Crystal, Symmetry, System, Theory, Remark, Result, experiment
NiPtFeMn, #47, +3% uniaxial strain along [100], DFT-PBE, -, net moment 1.8 μB/atom, -
RbMg4ScAs4, P2/m, -, r2SCAN0, -, calculated band gap 2.0 eV, -
Pb3CaI8, -, "2D sheet, +3% biaxial strain in its plane", DFT-PBE, -, calculated smallest direct gap 3.025 eV, -
WReS4, -, "sheet, -2% uniaxial strain in its plane, at right angles to a shortest lattice vector", DFT (LDA), -, lattice constant a 3.083 Å; lattice constant b 5.305 Å; mean distance to the nearest neighbour 2.364 Å; height between the outermost atoms 3.290 Å; shortest distance from S to its first shell of neighbours 2.345 Å; longest distance from S to its first shell of neighbours 2.406 Å, -
Nb3Zr2N5, #139, -, PET-OMat-S (machine-learned potential), -, bulk modulus 265 GPa, -
CuGaBr4, C2/m, +1% uniaxial strain along [010], PBE+D3(BJ), -, volume 25 Å³/atom, -
Ge3CdS2Te2, #123, -, DFT-PBE, -, calculated band gap 0.0 eV, -
Ti3TaSi4, #47, +1.5% uniaxial strain along [100], PET-OMat-S (machine-learned potential), -, volume 15 Å³/atom, -
InLaO3, #156, -, revTPSS, doubtful: it includes the strain energy of another functional's geometry, energy of formation -2.4 eV/atom, -
FeHg2F6, P-3m1, -, PBE+U, -, "calculated gap between filled and empty bands at the mesh's k-points, which can be wider than the band gap (0 if under 0.1 eV) 0.00 eV", -
NiFeB, #69, -, DFT-PBEsol, -, net moment 0.6 μB/atom, -
Ge3Si3N8, Pm, -1% uniaxial strain along [001], DFT-PBEsol, -, mean electron mass 0.36 m_e, -
CrMoW2C4, #25, -1.5% biaxial strain in the (001) plane, DFT-PBEsol, -, volume 10 Å³/atom, -
PbEuSiO4, #19, -, PBE+U, -, lattice constant a 5.901 Å; lattice constant b 7.324 Å; lattice constant c 9.832 Å, -
Ga2InP3, #119, +1.5% biaxial strain in the (110) plane, DFT-PBEsol, -, calculated smallest direct gap 0.966 eV, -
SiGe, P21/m, -, DFT-PBEsol, -, lowest optical phonon at the zone centre (negative if imaginary) 78.08 cm⁻¹, -
Bi3Li2NaS6, #12, +3% biaxial strain in the (010) plane, DFT-PBE, without LO-TO splitting, top optical phonon 247 cm-1, -
Sr2TiSnO6, P4/m, on the lattice of Sr2HfSnO6, DFT-PBE, -, calculated smallest direct gap 2.470 eV, -
wurtzite AlAs, -, +3% biaxial strain in the (0001) plane, GW (G₀W₀@PBE), -, calculated band gap 1.8 eV, "unstrained AlAs (zincblende, F-43m): band gap = 2.13 eV (300 K, indirect)"
wurtzite GaAs, P63mc, -, DFT-PBEsol, -, lattice constant a 3.994 Å; lattice constant c 6.582 Å; density 5.283 g/cm³; mean distance to the nearest neighbour 2.451 Å, "a = 3.989, c = 6.564 Å (powder); GaAs (zincblende, F-43m): density = 5.317 g/cm³ (300 K)"
Ir2AgCuAl12, P3m1, -, DFT-r2SCAN, -, lattice constant a 4.258 Å; lattice constant c 16.32 Å; density 5.699 g/cm³; mean distance to the nearest neighbour 2.532 Å; shortest distance from Ir to its first shell of neighbours 2.459 Å; longest distance from Ir to its first shell of neighbours 2.791 Å, -
cubic Laves phase Pt2La, -, -, DFT-PBEsol, -, energy of formation -1.1 eV/atom, -
MgAl2HfO6, R32, -, DFT-PBEsol, -, energy of formation -3.0 eV/atom, -
Bi4MoFeCa2, #115, at 6 GPa, DFT-PBE, -, volume 24 Å³/atom, -
ordered In0.5Al0.5P0.5As0.5, #160, -, SevenNet-l3i5 (machine-learned potential), without LO-TO splitting, top optical phonon 358 cm-1, -
AlIn2AsSb2, #44, -3% biaxial strain in the (001) plane, DFT-PBE, without LO-TO splitting, top optical phonon 320 cm-1, -
Al5B2As7, #160, -, DFT-r2SCAN, -, volume 20 Å³/atom, -
VSiC2, P63mc, -, DFT-r2SCAN, -, lattice constant a 3.099 Å; lattice constant c 10.51 Å; density 3.917 g/cm³; mean distance to the nearest neighbour 1.905 Å; shortest distance from Si to its first shell of neighbours 1.880 Å; longest distance from Si to its first shell of neighbours 1.922 Å, -
Ag2GeS3, Cc, -, SevenNet-0 (machine-learned potential), -, volume 23 Å³/atom, Ag2GeS3 (Cmc21): volume = 22.06 Å³/atom (diffraction)
BeZnO2, P3m1, -0.75% biaxial strain in the (0001) plane, PET-MAD-S 1.6 (machine-learned potential), -, "energy relative to the unstrained cell 0.906 meV/atom; mean in-plane stress, positive in tension -2.132 GPa", -
TiSc2SrO6, #155, on the lattice of BaSc2TiO6, DFT-PBE, doubtful, hole mass (harmonic mean over directions) 1.741 m_e, -
Hf2InSc2N5, #166, +1% uniaxial strain along [11-20], DFT-PBE, -, calculated band gap 0.5 eV, -